Simulation summary

When Pd2FeCo (Imm2) is calculated with DFT-PBEsol, the wavenumber of the lowest-lying optical phonon at the Brillouin zone centre (negative if imaginary) is -46.72 cm-1.
When the Fe-Ir-Al compound FeIr2Al4 (No. 131) is calculated with DFT-r2SCAN, the cell volume per atom is 14.2 Å³/atom.
We ran PBEsol+DMFT on CrB-type NiB and found that its largest long-lived d-shell local moment in the paramagnetic state is 0.025 μ_B, its largest instantaneous d-shell magnetic moment is 1.054 μ_B and its quasiparticle mass enhancement is 1.165.
We ran DFT-r2SCAN on In4Se5S3 (Cm) (Cm order with 33% unlike pairs) (remark: doubtful: it includes the strain energy of another functional's geometry) and found that its energy per atom referenced to the Cm-ordered phase with 44% unlike pairs is -0.664 meV atom⁻¹.
In the lab, Cd0.5Zn0.5S0.5Se0.5 (wurtzite, P63mc) shows a band gap of 2.43 eV (film, 300 K, optical transmission). We ran PBE0 on CdZnSSe (No. 160) and found that its calculated direct gap E_g,dir is 2.451 eV.
When Ag2ZnBr2I2 (No. 1) is calculated with PET-MAD-S 1.6 (machine-learned potential), the cell volume per atom is 33.0 Å³/atom.
When MgIn2Se4 (R-3m) is calculated with mBEEF (remark: doubtful: it includes the strain energy of another functional's geometry), the heat of formation is -0.82 eV atom⁻¹.
When barium iron cobalt phosphide (BaFeCoP2) (No. 119) is calculated with HISS, the mean density of states in a window of roughly ±0.4 eV centred on E_F is 0.266 states/eV per atom.
As measured, unstrained SiO2 (P42/mnm) has an optical gap of 8.75 eV (single crystal, 290 K, optical absorption threshold). We ran DFT-HSE06 on SiO2 (P21/c) (-3% biaxial strain in the (001) plane) and found that its calculated direct gap E_g,dir is 7.600 eV.
We ran GAM on CsAs4N3O6 (No. 191) and found that its cell volume per atom is 18.8 Å³/atom.
When BaMg2LaFe (P4/mmm) (-2% biaxial strain in the (001) plane) is calculated with TM, the mean density of states in a window of roughly ±0.2 eV centred on E_F is 0.885 states/eV per atom, the strain energy E_s is 4.940 meV atom⁻¹ and the average in-plane stress (tensile positive) is -1.538 GPa.
We ran DFT-PBEsol on Sn4S6SeTe (R3m) and found that its cell volume per atom is 24.6 Å³/atom.